Simulation summary

With PBEsol+U, we obtain for MgTiO3 (space group Pm-3m) (8 GPa) a mean atomic volume of 11 Å3/atom. In experiments on MgTiO3 (R-3) at ambient pressure, the volume is 10.25 Å³/atom (diffraction).

With GFN1-xTB (tight binding), we obtain for ordered W0.5Mo0.5S2 (space group P-6m2) (ε_biax = -3% in the (0001) plane) (remark: doubtful: it relaxed to a cell whose proportions differ from the given one's by over 8%) a mean atomic volume of 16 Å3/atom.

With PET-OMat-S (machine-learned potential), we obtain for Ni3In2Sb2 (space group C2/m) a mean atomic volume of 18 Å3/atom.

With PBE, we obtain for TaNb2CN2 (space group Immm) (ε_biax = +3% in the (001) plane) a mean atomic volume of 11 Å3/atom.

With PBEsol, we obtain for VNbO4 (space group P21) a mean atomic volume of 10 Å3/atom.

Calculations on ScInAlGaN4 (space group Imma) (-1.6% biaxial strain in the (010) plane) with PBEsol yield a mean atomic volume of 10 Å3/atom.

Calculations on TiMo (space group R-3m) (at 6 GPa) with r2SCAN yield a mean atomic volume of 16 Å3/atom.

With PBEsol, we obtain for beta-Ge3N4 (space group P63/m) (+1% biaxial strain in the (0001) plane) a mean atomic volume of 13 Å3/atom.

With SevenNet-l3i5 (machine-learned potential), we obtain for Mn3GaP (space group Pm-3m) (remark: not the ground state) a mean atomic volume of 15 Å3/atom.

Calculations on AlGa5P6 (space group Cm) with PBEsol yield a mean atomic volume of 20 Å3/atom.

Calculations on ordered Ga0.5Al0.5P (space group P-4m2) (3 GPa) with PBEsol yield a mean atomic volume of 20 Å3/atom.

Calculations on CuTiF6 (space group P-1) with PBEsol yield a mean atomic volume of 13 Å3/atom.

With PBE, we obtain for Zn4Sn2SiGeO12 (space group R3) a mean atomic volume of 10 Å3/atom.

Calculations on α-Ti (space group P63/mmc) (ε_biax = -0.5% in the (0001) plane) with PBE yield a mean atomic volume of 17 Å3/atom. In experiments on unstrained Ti (P63/mmc), the volume is 17.66 Å³/atom (diffraction).

With PBE+D3, we obtain for Au (space group Fm-3m) a mean atomic volume of 17 Å3/atom. Experimentally, it has a volume of 16.96 Å³/atom (diffraction).

Calculations on PtNiSi (space group P63/mmc) with PBEsol yield a mean atomic volume of 12 Å3/atom.

Calculations on Bi2TiAlO6 (space group R3) with MACE-MPA-0 (machine-learned potential) yield a mean atomic volume of 12 Å3/atom.

With PBE, we obtain for ScInGaN3 (space group P3m1) (ε_biax = -0.8% in the (10-10) plane) a mean atomic volume of 11 Å3/atom.

With GFN1-xTB (tight binding), we obtain for Ti2NbVN4 (space group C2/m) (ε_biax = +1.6% in the (100) plane) a mean atomic volume of 8 Å3/atom.

Calculations on NaBe2BO3F2 (space group R32) (5 GPa) with r2SCAN yield a mean atomic volume of 9 Å3/atom. As measured, NaBe2BO3F2 (C2) at ambient pressure has a volume of 10.66 Å³/atom (diffraction).

Calculations on GaAl5As6 (space group Pmm2) (uniaxially strained by +1% along [010]) with PET-OMAD-S (machine-learned potential) yield a mean atomic volume of 23 Å3/atom.

With PBEsol, we obtain for In2Ga3As5 (space group R3m) a mean atomic volume of 25 Å3/atom.

With r2SCAN, we obtain for spinel CdCr2S4 (space group Fd-3m) (ε_biax = -0.5% in the (001) plane) a mean atomic volume of 19 Å3/atom. Experiment gives unstrained CdCr2S4 (Fd-3m) a volume of 19.05 Å³/atom (diffraction).

With PBE, we obtain for ZrMoC2 (space group R-3m) (at 9 GPa) a mean atomic volume of 11 Å3/atom.